Calculated properties

Task: estimate the r²SCAN result for BaAu11Sn [#12].
Answer: energy of formation -0.22 eV per atom

Task: estimate the r²SCAN+rVV10 result for ordered Ge3Sb1.5As0.5 [#6].
Answer: energy of formation 0.06 eV per atom

Q: What does HSE06 give for Cs4B6Bi5Sb6 [#146]?
A: The energy of formation is -0.18 eV per atom.

When FePd3 (Pm-3m) is measured, the formation enthalpy is -63.99 kJ/mol, or -0.1658 eV/atom (high-temperature direct synthesis calorimetry).
Task: estimate the r²SCAN result for FePd3 [#166].
Answer: energy of formation -0.15 eV per atom